First-principles data

Calculations on tetragonal Sr2NiZnN (P4/mmm, No. 123) with AM05 yield a computed VBM–CBM gap of 0.00 eV. Calculations on Ti2V2CN3 (Imm2) with HSE12+SOC yield a computed VBM–CBM gap of 0.00 eV. Calculations on tetragonal TiNiSi4 (P4/mmm, No. 123) (biaxially strained by -1.6% in the (100) plane) with r²SCAN yield a computed VBM–CBM gap of 0.00 eV. With OFR2, we obtain for cubic ordered Mg0.75Cd0.25Te (P-43m, No. 215) (uniaxial strain ∥ [111]: -0.5%) a computed VBM–CBM gap of 2.15 eV. In the lab, Mg0.75Cd0.25Te (alloy, F-43m) shows a band gap of 2.8 eV (film). With HSE06, we obtain for orthorhombic ordered InP0.5Sb0.5 (Pmc2_1, No. 26) a computed VBM–CBM gap of 0.48 eV. Calculations on monoclinic FePt2Ni2 (C2/m, No. 12) with GGA-PBEsol yield a computed VBM–CBM gap of 0.00 eV. Calculations on rhombohedral MgZnSeTe (R3m, No. 160) (biaxially strained by +0.8% in the (0001) plane) with MGGAC yield a computed VBM–CBM gap of 3.07 eV. Calculations on tetragonal YTi2AlC (P4/mmm, No. 123) with SCAN+rVV10 yield a computed VBM–CBM gap of 0.00 eV. With r²SCAN+rVV10, we obtain for cubic ordered Sn0.75Ge0.25 (Fm-3m, No. 225) a computed VBM–CBM gap of 0.00 eV. Calculations on L12 CrNi3 (Pm-3m, No. 221) with WC yield a computed VBM–CBM gap of 0.00 eV. With sX-LDA, we obtain for AgAuAl2O4 (P-6m2) a computed VBM–CBM gap of 1.58 eV. With HSE06, we obtain for cubic HfNb3CN3 (Pm-3m, No. 221) a computed VBM–CBM gap of 0.00 eV. Calculations on InGaS2Se (Cmc21) (-2.25% uniaxial strain along [010], other dimensions held) with GW (G₀W₀@r²SCAN) yield a computed VBM–CBM gap of 2.52 eV. Calculations on tetragonal ordered MgS0.5Te0.5 (I-42d, No. 122) (at a pressure of 3 GPa) with r²SCAN0 yield a computed VBM–CBM gap of 4.46 eV. With DD-r²SCANH, we obtain for tetragonal CaNbNO2 (P4mm, No. 99) a computed VBM–CBM gap of 3.84 eV. When CaNbNO2 (alloy, Pnma) is measured, the band gap is 2.0 eV. With GGA-PBEsol, we obtain for monoclinic BaPb2SnTe4 (P2/m, No. 10) a computed VBM–CBM gap of 0.62 eV. With WC, we obtain for KInCl3 (R3) a computed VBM–CBM gap of 1.85 eV. Calculations on monoclinic InAl6Sb3As4 (C2/m, No. 12) (at a pressure of 8 GPa) with HSE06 yield a computed VBM–CBM gap of 0.00 eV. With HSE06, we obtain for rhombohedral Sc2YAl2N5 (R3m, No. 160) a computed VBM–CBM gap of 1.16 eV. Calculations on monoclinic GeSi2C3 (Cm, No. 8) (biaxially strained by +2% in the (001) plane) with HSE03 yield a computed VBM–CBM gap of 1.12 eV. With GW (G₀W₀@HSE06), we obtain for palmierite-type Ba3Nb2O8 (R-3m) a computed VBM–CBM gap of 6.51 eV. Calculations on monoclinic In3GaP3Sb (Cm, No. 8) with HSE06 yield a computed VBM–CBM gap of 0.32 eV. Calculations on trigonal MgZn7S5Se3 (P3m1, No. 156) with HSE06 yield a computed VBM–CBM gap of 2.69 eV. Calculations on triclinic CaPtSe6 (P-1, No. 2) (constrained to the BaPtSe6 lattice) with GGA-PBEsol yield a computed VBM–CBM gap of 0.33 eV.